Computed values

We ran PET-OMat-S (machine-learned potential) on Mn2Pb3Se3Te2 (space group R-3m) and found that its volume is 27.7 Å³ per atom.
We ran r²SCAN on Y4AuAsSe2 (space group Imma) and found that its volume is 24.8 Å³ per atom.
We ran PBEsol on WFeCo6 (space group P4/mmm) (remark: not the ground state; doubtful) and found that its volume is 10.7 Å³ per atom.
We ran rev-vdW-DF2 on Hf2ZrSe4Te2 (space group P-3m1) (+0.5% equibiaxial strain in (0001)) and found that its volume is 26.9 Å³ per atom.
We ran PBEsol on ordered Ba0.5Sr0.5RhO3 (space group P3m1) and found that its volume is 13.7 Å³ per atom.
When Nb3CrC3 (space group R3m) (-0.75% equibiaxial strain in (0001)) is calculated with PBEsol, the volume is 11.2 Å³ per atom.
We ran r2SCAN+D3(BJ) on SOBr2 (space group P21/m) and found that its volume is 26.6 Å³ per atom.
We ran PBEsol on Ta3Mn2Ag (space group P4/mmm) and found that its volume is 15.0 Å³ per atom.
When cubic quadruple perovskite LaMn7O12 is calculated with PBEsol, the volume is 10.1 Å³ per atom.
We ran PBEsol on K2AlF6 (space group P-3m1) (at a pressure of 10 GPa) and found that its volume is 11.5 Å³ per atom.
When CsCaI3 (space group Cmcm) is calculated with MACE-MPA-0 (machine-learned potential), the volume is 46.1 Å³ per atom.
When ordered MgPbP1.5As0.5 (space group C2) is calculated with HSE06, the volume is 27.0 Å³ per atom.
When NiCuAl4 (space group C2/m) is calculated with HSE12s, the volume is 13.9 Å³ per atom.
In experiments on unstrained Si3N4 (P63/m), the volume is 10.39 Å³/atom (150 K, diffraction). We ran GFN1-xTB (tight binding) on willemite-II Si3N4 (+1% equibiaxial strain in (001)) and found that its volume is 10.5 Å³ per atom.
When ZrNbSi2Bi2 (space group P4mm) (uniaxial strain ∥ [001]: +1.2%) is calculated with PET-MAD-S 1.6 (machine-learned potential), the volume is 20.7 Å³ per atom.
When Zr3GeP (space group P1) (Cm-ordered, unlike-pair fraction 38%) is calculated with PET-OMAD-S (machine-learned potential), the volume is 19.7 Å³ per atom.